DFT results

L12 Cu₃Au; PBE; mean atomic volume: 13.5 A^3/atom; vs experiment: volume 13.08 Å³/atom (diffraction)
thorium diantimonide (P4/nmm, no. 129); r2SCAN; mean atomic volume: 29.8 A^3/atom; vs experiment: volume 28.97 Å³/atom (diffraction)